Simulation summary

* ordered In$_{0.25}$Ga$_{0.75}$Se$_{0.25}$S$_{0.75}$ in P3m1, In$_\text{Ga}^{×}$ defect (site 1 of 3), 32-atom supercell, elemental reference states: r2SCAN+D3(BJ)-ATM energy of formation 0.19 eV
* ScNbS$_{4}$ in P2/m, nanosheet, 1 ML: optB88-vdW electronic density of states near the Fermi level (within about 0.2 eV) 0.101 states/eV per atom
* Fe$_{2}$O$_{3}$ in R$\bar{3}$c, (0001) surface, film thickness 6.6 Å: LDA work function 4.72 eV [lab value: work function = 5.4 eV (α, single crystal, (0001) face, polished and annealed)]
* ordered AgTa$_{0.5}$Nb$_{0.5}$O$_{3}$ in C2: PBE effective mass of electrons 0.74 m_e
* face-centered cubic Ti, H$_\text{i}^{×}$ defect, 36-atom supercell, elemental reference states: PBE (remark: doubtful: it includes the strain energy of another functional's geometry) energy of formation -0.61 eV
* TiSiO$_{4}$ in Imm2, (110) surface, film thickness 9.7 Å: HSE06 electron affinity (EA) 5.07 eV
* ordered ZrNCl$_{0.5}$Br$_{0.5}$ in R3m, nanosheet, 2L: HSE06 theoretical band gap 2.48 eV
* Mg$_{2}$AgZn in Fm$\bar{3}$m, Mg$_\text{Ag}^{×}$ defect, 32 atoms/cell: PBE electronic density of states near the Fermi level (within about 0.4 eV) 0.305 states/eV per atom
* alpha-GeSe in Pnma, sheet, 3 layers: LDA electron affinity (EA) 3.92 eV [lab value: GeSe (Pnma): electron affinity = 4.27 eV (ionisation energy less the band gap)]
* TiRuO$_{4}$ in I4$_{1}$md, (110) surface, film thickness 4.6 Å: r2SCAN electron affinity (EA) 6.32 eV
* Fe$_{3}$Co$_{3}$NiPd$_{2}$ in P31m, (10$\bar{1}$0) surface, film thickness 11.5 Å: PBEsol (remark: doubtful) magnetic moment 1.61 Bohr magnetons per atom
* C16 Al$_{2}$Cu, (101) surface, film thickness 9.4 Å: r2SCAN+D3(BJ) (remark: doubtful: it includes the strain energy of another functional's geometry) γ$_{surf}$ 1.54 J/m²
* TiSiN$_{2}$O in Cc: PW91 theoretical band gap 2.48 eV
* Al3InN8SbY3 in Pm: PET-OMat-S+D3(BJ) (machine-learned potential) polycrystalline shear modulus in the Voigt-Reuss-Hill approximation 50.14 GPa, VRH Young's modulus 129.7 GPa, highest zone-center phonon frequency of the computed cell 783.4 1/cm, ν$_{VRH}$ 0.293, longitudinal sound velocity v$_{l}$ (polycrystalline) 5.732 km/s, shear sound speed (polycrystalline) 3.100 km/s
* hexagonal La2O2S in P-3m1, (10-11) surface, 9.3 Å film: PBEsol E$_{vac}$ − E$_{VBM}$ 4.87 eV
* ordered Sn$_{0.5}$Ge$_{0.25}$Si$_{0.25}$O$_{2}$ in Cmm2, Li$_\text{i}^{×}$ defect, 24-atom supercell, elemental reference states: r2SCAN energy of formation 0.18 eV
* BaPb in Cmcm, (010) surface, film thickness 6.5 Å: PBE electronic density of states near the Fermi level (within about 0.2 eV) 0.280 states/eV per atom
* Pb3SSeTe in #156: PET-OMAD-S (machine-learned potential) bulk modulus B 48 GPa
* orthorhombic ZnGeN$_{2}$, (100) surface, film thickness 8.1 Å: PBEsol E$_{vac}$ − E$_{VBM}$ 5.58 eV
* Al$_{3}$BN$_{4}$ in Cmc2$_{1}$, Cu$_\text{i}^{×}$ defect, 32 atoms/cell: r2SCAN greatest distance moved by any host atom 0.829 angstrom
* CaMg3F8 in Pm-3m: PBEsol (remark: doubtful: the cell and its end members may not have kept one structure) E$_{mix}$ (ref. CaF$_{2}$ and MgF$_{2}$, both Fm$\bar{3}$m) 34.09 meV per atom
* B1 LiCl, (001) surface, film thickness 10.1 Å: LDA electron affinity (EA) 1.29 eV
* ordered ZrBr$_{2.5}$Cl$_{1.5}$ in P1: LDA formation energy per atom -1.93 eV/atom
* Hf$_{4}$C$_{3}$N in Pm$\bar{3}$m: r2SCAN electronic density of states near the Fermi level (within about 0.4 eV) 0.175 states/eV per atom
* CrPtTe$_{4}$ in P$\bar{3}$m1, (10$\bar{1}$0) surface, film thickness 6.9 Å: PBEsol nearest-neighbor distance averaged over all atoms 2.618 angstrom, vertical distance between the film's topmost and bottommost nuclei 5.925 angstrom, shortest interatomic distance 2.597 angstrom
* Ba2ZnMoO6 in Fm-3m, neutral Zn vacancy, 40-atom cell: r2SCAN total spin magnetic moment of the cell 2 Bohr magnetons, maximum local spin moment 0.161 Bohr magnetons
* 3R-MoS$_{2}$ in R3m, nanosheet, 2L: LDA (remark: doubtful) E$_{vac}$ − E$_{VBM}$ 5.65 eV [lab value: MoS2 (2H monolayer, P63/mmc): ionisation energy = 6.02 eV (monolayer, UPS)]
* wurtzite BP in P6$_{3}$mc, (10$\bar{1}$0) surface, film thickness 5.5 Å: HSE06@PBE theoretical smallest direct gap 2.531 eV [lab value: BP (F-43m): smallest direct gap = 4.25 eV (film, photo- and electroreflectance)]
* ordered TiSi$_{0.5}$Ge$_{0.5}$ in C2/m, (100) surface, film thickness 8.7 Å: LDA work function 3.99 eV
* Li2Ag in R3m: MACE-MPA-0 (machine-learned potential) bulk modulus B 30 GPa
* ZrVP in Pnma, (100) surface, film thickness 13.1 Å: PBEsol nearest-neighbor distance averaged over all atoms 2.486 angstrom, vertical distance between the film's topmost and bottommost nuclei 12.80 angstrom, shortest interatomic distance 2.379 angstrom
* ScAlO$_{3}$ in R32, Ga$_\text{Al}$ defect, 1 of 8 replaced: PBEsol substitution energy 2.81 eV